First-principles data

GaSb₃Se₄Te₂ (R3m), (0001) in-plane biaxial strain of +1.6% / r²SCAN+rVV10 / lattice constant a: 4.105 Å / c lattice constant: 57.14 Å / theoretical density: 6.010 g cm⁻³ / average distance from each atom to its closest neighbor: 2.821 Å / min. Se–1NN distance: 2.624 Å / longest Se–neighbour distance in the first coordination sphere: 2.810 Å
nickel gallium sulfide (C2/m) / rVV10 / lattice constant a: 6.361 Å / lattice parameter b: 3.671 Å / c lattice constant: 12.06 Å / theoretical density: 3.847 g cm⁻³ / average distance from each atom to its closest neighbor: 2.304 Å / conventional-cell β: 90.03 deg
InAl₄P₃As₂ (Imm2) / HSE06 hybrid DFT / lattice constant a: 3.987 Å / lattice parameter b: 19.93 Å / c lattice constant: 5.642 Å / theoretical density: 3.449 g cm⁻³ / average distance from each atom to its closest neighbor: 2.400 Å
CuCdGaS₃ (Cm) / HSE06 hybrid DFT / lattice constant a: 12.92 Å / lattice parameter b: 3.866 Å / c lattice constant: 5.577 Å / theoretical density: 4.511 g cm⁻³ / average distance from each atom to its closest neighbor: 2.324 Å / conventional-cell β: 115.4 deg
MgScTi2N (P4/mmm) / r2SCAN meta-GGA / lattice constant a: 4.205 Å / c lattice constant: 4.445 Å / theoretical density: 3.782 g cm⁻³ / average distance from each atom to its closest neighbor: 2.301 Å
KNa₂Sb (Fm3̄m) / DFT (PBEsol) / lattice constant a: 7.686 Å / theoretical density: 3.026 g cm⁻³ / average distance from each atom to its closest neighbor: 3.328 Å [experimental value: a = 7.723 Å (DO3 type, cubic)]
LaCo₂B₂ (I4/mmm), at 12 GPa / r2SCAN meta-GGA / lattice constant a: 3.516 Å / c lattice constant: 9.910 Å / theoretical density: 7.547 g cm⁻³ / average distance from each atom to its closest neighbor: 2.156 Å / min. Co–1NN distance: 1.952 Å / longest Co–neighbour distance in the first coordination sphere: 1.952 Å [experimental value: LaCo2B2 (I4/mmm) at ambient pressure: a = 3.611, c = 10.205 Å (300 K, synchrotron powder XRD)]
TiTaW₂ (F4̄3m) / r2SCAN meta-GGA / lattice constant a: 6.396 Å / theoretical density: 15.14 g cm⁻³ / average distance from each atom to its closest neighbor: 2.770 Å
ScInGa₂N₄ (R3̄m), (0001) in-plane biaxial strain of -1.2% / DFT (PBEsol) / lattice constant a: 3.083 Å / c lattice constant: 30.40 Å / theoretical density: 7.070 g cm⁻³ / average distance from each atom to its closest neighbor: 2.160 Å / min. Sc–1NN distance: 2.193 Å / longest Sc–neighbour distance in the first coordination sphere: 2.193 Å
AlB2-type TiB2 (P6/mmm) / r2SCAN meta-GGA / lattice constant a: 3.025 Å / c lattice constant: 3.222 Å / theoretical density: 4.519 g cm⁻³ / average distance from each atom to its closest neighbor: 1.956 Å / mean interatomic distance between titanium and its 12 nearest neighbouring atoms: 2.376 Å [experimental value: a = 3.028, c = 3.228 Å, density 4520 kg/m³ (hexagonal)]
TiRhAs (F4̄3m) / r2SCAN meta-GGA / lattice constant a: 5.860 Å / theoretical density: 7.449 g cm⁻³ / average distance from each atom to its closest neighbor: 2.538 Å
In₃GaSbAs₃ (Amm2) / r2SCAN meta-GGA / lattice constant a: 4.328 Å / lattice parameter b: 8.633 Å / c lattice constant: 12.23 Å / theoretical density: 5.527 g cm⁻³ / average distance from each atom to its closest neighbor: 2.576 Å / min. In–1NN distance: 2.623 Å
MgZn7O8 (P3m1), -1.5% biaxial strain in the (0001) plane / r2SCAN meta-GGA / lattice constant a: 6.380 Å / c lattice constant: 5.278 Å / theoretical density: 5.443 g cm⁻³ / average distance from each atom to its closest neighbor: 1.958 Å / min. O–1NN distance: 1.948 Å / longest O–neighbour distance in the first coordination sphere: 1.973 Å
ferroelectric lithium niobate / r2SCAN meta-GGA / lattice constant a: 5.137 Å / c lattice constant: 13.89 Å / theoretical density: 4.641 g cm⁻³ / average distance from each atom to its closest neighbor: 1.913 Å [experimental value: a = 5.147, c = 13.856 Å (trigonal, distorted ilmenite type, single crystal), density 4655 kg/m³, or 4.655 g/cm³ (trigonal, 298 K)]
Mg₂NiCu (Fm3̄m) / r2SCAN meta-GGA / lattice constant a: 6.128 Å / theoretical density: 4.932 g cm⁻³ / average distance from each atom to its closest neighbor: 2.653 Å
CoIrGe₂ (Pmn2₁) / r2SCAN meta-GGA / lattice constant a: 3.471 Å / lattice parameter b: 5.396 Å / c lattice constant: 6.172 Å / theoretical density: 11.39 g cm⁻³ / average distance from each atom to its closest neighbor: 2.400 Å / min. Ir–1NN distance: 2.407 Å